DFT results

Pu2O3 (diplutonium trioxide) in P-3m1, under uniaxial strain of +3.6% in the [11-20] direction, other dimensions fixed / HSE06 / largest local magnetic moment (spin contribution): 4.313 μB [experiment: unstrained Pu2O3 (β, hexagonal La2O3 type, P-3m1): ordered moment 0.85 μB (for Pu)]
F6InRu in R-3m / LDA (remark: not the ground state) / largest local magnetic moment (spin contribution): 1.175 μB
Cl6KMnNa in C2, parallel spin configuration / HSE06 / largest local magnetic moment (spin contribution): 3.074 μB
wolframite-type nickel(II) molybdate / PBEsol+U / largest local magnetic moment (spin contribution): 1.778 μB [experiment: NiMoO4 (C2/m): ordered moment 1.45 μB (for Ni, 1.5 K, neutron powder diffraction)]
BiCl6Cr in C2, spiral magnetic structure, 120° turn angle / LDA+U / largest local magnetic moment (spin contribution): 2.890 μB / energy relative to the ferromagnetically initialized state: -0.014 meV per Cr atom
CsF6Ir in R-3m / r²SCAN / largest local magnetic moment (spin contribution): 1.329 μB / median photon energy hν for optical transitions: 7.998 eV
Cr2Si2Sm in I4/mmm / HSE06 / largest local magnetic moment (spin contribution): 4.962 μB
FeMoO4 in Cmcm, on the lattice of CuMoO4 / HSE06 / largest local magnetic moment (spin contribution): 3.650 μB
BiFeO3 in P4mm, +3% uniaxial strain along [100], other dimensions held / HSE06 / largest local magnetic moment (spin contribution): 4.090 μB [experiment: unstrained BiFeO3 (perovskite, R3c): ordered moment 3.7 μB (for Fe, neutron diffraction)]
Cl2CoF2Na2 in C2/m, up-up-down-down magnetic structure / r²SCAN / largest local magnetic moment (spin contribution): 2.514 μB / total energy relative to the calculation initialised with parallel magnetic moments: -0.208 meV per Co atom
Cr2SbTe6 in P-31m / HSE06 / largest local magnetic moment (spin contribution): 3.133 μB
CsK2MnS4 in I-42m / TASK / largest local magnetic moment (spin contribution): 2.405 μB